{"compound": "alpha-titanium nitride bromide", "system": "-1.5% biaxial strain in the (001) plane", "method": "LDA", "remark": "without LO-TO splitting", "ω_max(Γ) [1/cm]": 713}
{"compound": "TiPdSi2", "space_group": "P2_1/m, #11", "method": "revPBE", "density of electronic states g(E) within roughly 0.2 eV on either side of the Fermi level [states/eV per atom]": 0.345}
{"compound": "Cd2SnMgO4", "space_group": "P4mm", "system": "at 5 GPa", "method": "GGA-PBE", "lattice parameter a [angstrom]": 3.937, "lattice constant c [angstrom]": 7.117, "density [g/cm^3]": 6.501, "average nearest-neighbour interatomic distance [angstrom]": 2.127, "shortest center-to-vertex distance in the Cd coordination polyhedron [angstrom]": 2.290, "maximum first-shell bond length around cadmium [angstrom]": 2.303}
{"compound": "MgZnSiO4", "space_group": "C2/m, #12", "system": "-3% uniaxial strain along [010], other dimensions held", "method": "r²SCAN", "calculated band gap [eV]": 4.2}
{"compound": "rock-salt calcium sulfide", "system": "-0.75% biaxial strain in the (001) plane", "method": "r²SCAN", "hole effective mass m_h* harmonically averaged over directions [m_e]": 0.520}
{"compound": "hexagonal close-packed silver", "system": "started as hcp", "method": "LDA", "density of electronic states g(E) within roughly 0.2 eV on either side of the Fermi level [states/eV per atom]": 0.285, "⟨v_F⟩ [10⁵ m/s]": 13.02, "arithmetic mean of the Voigt and Reuss shear moduli [GPa]": 38.84, "VRH Young's modulus [GPa]": 106.2, "energy relative to fcc [meV atom⁻¹]": 6.06, "Poisson's ratio (Hill)": 0.366, "experiment": "Ag (Fm-3m): Poisson's ratio 0.37 (polycrystal, 295 K); Ag (fcc, Fm-3m): shear modulus 30.3 GPa, Young's modulus 76 GPa"}
{"compound": "Si5C3Ge2", "space_group": "Imm2, #44", "method": "GGA-PBEsol", "average volume per atom [A^3/atom]": 14}
{"compound": "anatase titanium dioxide", "system": "-0.8% biaxial strain in the (100) plane", "method": "CHGNet 0.3.0 (machine-learned potential)", "strain-induced change in total energy [meV atom⁻¹]": 0.992, "average in-plane normal stress (+ tensile, − compressive) [GPa]": -1.700}
{"compound": "CuZnCl4", "space_group": "P-4m2, #115", "system": "-1.5% biaxial strain in the (001) plane", "method": "PBE+D3(BJ)", "density of electronic states g(E) within roughly 0.2 eV on either side of the Fermi level [states/eV per atom]": 0.601, "spin polarization ratio near the Fermi energy [%]": -44.13, "largest atomic spin magnetic moment [Bohr magnetons]": 0.439, "strain-induced change in total energy [meV atom⁻¹]": 1.196, "average in-plane normal stress (+ tensile, − compressive) [GPa]": -0.479}
{"compound": "Mo4Se5S3", "space_group": "Cm", "system": "-0.5% uniaxial strain along [010]", "method": "LDA", "remark": "doubtful", "conduction-band effective mass [m_e]": 0.63}
{"compound": "WMoN2", "space_group": "P-6m2", "method": "WC", "calculated band gap [eV]": 0.0}
{"compound": "In2GaSb3", "space_group": "Imm2, #44", "method": "vdW-DF-cx", "remark": "without LO-TO splitting", "ω_max(Γ) [1/cm]": 209}
{"compound": "CdGeO3", "space_group": "R-3c", "system": "-1% biaxial strain in the (0001) plane", "method": "GGA-PBEsol", "remark": "without LO-TO splitting", "ω_max(Γ) [1/cm]": 742}
{"compound": "CrSe2", "system": "sheet, +2% uniaxial strain in its plane, at right angles to a shortest lattice vector", "method": "GGA-PBE", "WF [eV]": 5.6}
{"compound": "Li6CSe", "space_group": "P-6m2, #187", "method": "PET-OMat-S (machine-learned potential)", "remark": "without LO-TO splitting", "ω_max(Γ) [1/cm]": 560}
{"compound": "Sn3SeTe2", "space_group": "P-3m1, #164", "system": "-2.25% biaxial strain in the (0001) plane", "method": "GGA-PBEsol", "average volume per atom [A^3/atom]": 29}
{"compound": "body-centered cubic aluminum", "method": "r²SCAN", "average volume per atom [A^3/atom]": 16, "experiment": "Al (Fm-3m): volume 16.60 Å³/atom (diffraction)"}
{"compound": "SbTaC2", "space_group": "R3m, #160", "method": "HSE", "calculated minimum vertical band gap [eV]": 2.041}
{"compound": "Al8P7As", "space_group": "R3, #146", "system": "on the lattice of Ga8P7As", "method": "HSE06@PBE", "calculated minimum vertical band gap [eV]": 1.618}
{"compound": "Zn5S4Te", "space_group": "R3m, #160", "method": "GGA-PBEsol", "lattice parameter a [angstrom]": 3.885, "lattice constant c [angstrom]": 47.71, "density [g/cm^3]": 4.655, "average nearest-neighbour interatomic distance [angstrom]": 2.341}
{"compound": "zinc-blende CdS", "space_group": "F-43m", "system": "-2% uniaxial strain along [001]", "method": "GGA-PBEsol", "lowest ω_opt(Γ) (< 0 if imaginary) [1/cm]": 231.7}
{"compound": "Ge3Si3N8", "space_group": "R3, #146", "method": "PET-OMat-S (machine-learned potential)", "bulk modulus B_0 [GPa]": 217}
{"compound": "hexagonal silver oxide", "system": "+2% uniaxial strain along [11-20], other dimensions held", "method": "PBE+D4", "DOS(E_F) [states/eV per atom]": 0.683, "⟨v_F⟩ [10⁵ m/s]": 3.569, "strain-induced change in total energy [meV atom⁻¹]": 2.288, "σ (uniaxial, tension positive) [GPa]": 2.507}
{"compound": "SrBaRhO4", "space_group": "I4mm, #107", "method": "revPBE", "remark": "doubtful", "density of electronic states g(E) within roughly 0.2 eV on either side of the Fermi level [states/eV per atom]": 0.562, "spin polarization ratio near the Fermi energy [%]": -24.65, "largest atomic spin magnetic moment [Bohr magnetons]": 0.429}
{"compound": "MoSn3S8", "space_group": "R-3m, #166", "method": "GGA-PBE", "average volume per atom [A^3/atom]": 24}
{"compound": "HfTiS4", "space_group": "P-3m1, #164", "method": "LDA", "lowest ω_opt(Γ) (< 0 if imaginary) [1/cm]": 37.16}
{"compound": "YFe3GaBi", "space_group": "P-6m2", "system": "+1.5% uniaxial strain along [1-100]", "method": "GGA-PBEsol", "lattice parameter a [angstrom]": 5.448, "lattice constant c [angstrom]": 4.056, "density [g/cm^3]": 8.610, "average nearest-neighbour interatomic distance [angstrom]": 2.592, "shortest center-to-vertex distance in the Y coordination polyhedron [angstrom]": 3.110, "maximum first-shell bond length around yttrium [angstrom]": 3.432}
{"compound": "TiOCl", "system": "sheet, -1.2% biaxial strain in its plane", "method": "MACE-MPA-0 (machine-learned potential)", "strain-induced change in total energy [meV atom⁻¹]": 2.373, "mean in-plane 2D stress (positive = tensile) [N/m]": -1.464}
{"compound": "fluorite-type cobalt disilicide", "method": "PET-OMAD-S (machine-learned potential)", "average volume per atom [A^3/atom]": 12, "experiment": "volume 12.87 Å³/atom (diffraction)"}
{"compound": "wurtzite aluminum phosphide", "space_group": "P6_3mc, #186", "method": "GW (G0W0@PBE)", "calculated band gap [eV]": 2.8, "experiment": "AlP (F-43m): band gap 2.52 eV (0 K, indirect)"}
{"compound": "YZnTlC2", "space_group": "P-4m2", "method": "GGA-PBE", "density [g/cm^3]": 6.624, "average nearest-neighbour interatomic distance [angstrom]": 2.409, "lattice parameter a [angstrom]": 4.143, "lattice constant c [angstrom]": 5.589, "mean Y-site bond distance (CN = 4) [angstrom]": 2.340}
{"compound": "L12 FePd3", "method": "GGA-PBE", "magnetic moment [Bohr magnetons per atom]": 1.1, "experiment": "saturation moment per atom 1 μB (Cu3Au type, approximate value)"}